Computed values

* H2Pb3O3I2 (P-1): DD-RSH-CAM calculated widest gap near the Fermi level 3.719 eV, calculated gap between filled and empty levels 3.719 eV
* Lu₄Sr₃O₉ (#146): DFT-r2SCAN calculated widest gap near the Fermi level 3.807 eV, calculated gap between filled and empty levels 3.807 eV
* V₃Zn₂O₈ (#12): HSEsol calculated widest gap near the Fermi level 1.714 eV, calculated gap between filled and empty levels 1.714 eV, largest spin moment on one atom 0.856 μB
* triclinic double perovskite strontium magnesium molybdate, hydrogen replacing oxygen (HO) (site 1 of 3), substitution level 1/24: DFT-HSE06 (remark: doubtful: the run may have ended in a false, metastable or unconverged electronic or spin state) calculated widest gap near the Fermi level 3.258 eV, calculated gap between filled and empty levels 0.000 eV, largest spin moment on one atom 0.273 μB [measured: undoped Sr2MgMoO6 (P-1): optical gap = 2.7 eV (at room temperature, from the onset of optical absorption)]
* GeCu₂O₄ (#70): DFT-HSE06 calculated widest gap near the Fermi level 3.208 eV, calculated gap between filled and empty levels 3.208 eV, largest spin moment on one atom 0.763 μB [measured: GeCu2O4 (I41/amd): ordered moment = 0.89 μB (for Cu, 2 K, neutron powder diffraction)]
* 2H delafossite copper aluminum oxide, tellurium replacing copper (TeCu), substitution level 1/8: DFT-r2SCAN calculated widest gap near the Fermi level 1.423 eV, calculated gap between filled and empty levels 0.000 eV
* AuRb₄I₂Cl (#10), sulfur replacing chlorine (SCl), substitution level 1/4: DFT-HSE06 calculated widest gap near the Fermi level 2.366 eV, calculated gap between filled and empty levels 1.482 eV, net spin moment of the cell 1 μB, largest spin moment on one atom 0.893 μB
* ZnCd₆S₇ (#22): MS1 calculated widest gap near the Fermi level 1.651 eV, calculated gap between filled and empty levels 1.651 eV
* InSbSe₃, lead replacing indium (PbIn) in a sheet, 14.3% Pb-doped: DFT-PBEsol calculated widest gap near the Fermi level 0.568 eV, calculated gap between filled and empty levels 0.020 eV
* AcCN2F (P21/m), neutral C interstitial, 40-atom cell: DFT-HSE06 calculated widest gap near the Fermi level 1.871 eV, calculated gap between filled and empty levels 1.871 eV, net spin moment of the cell 2 μB, largest spin moment on one atom 0.298 μB
* ordered Mg₀.₅Zn₀.₅O (#65), neutral oxygen vacancy defect (VO) (site 3 of 4), 24-atom simulation cell: DFT-HSE06 calculated widest gap near the Fermi level 2.002 eV, calculated gap between filled and empty levels 2.002 eV [measured: Mg0.5Zn0.5O (alloy): band gap = 4.5 eV (film)]
* ordered Sn₀.₂₅Si₀.₇₅O₂ (#5), neutral oxygen vacancy defect (VO) (site 3 of 4), 24-atom simulation cell: DFT-r2SCAN calculated widest gap near the Fermi level 4.474 eV, calculated gap between filled and empty levels 4.474 eV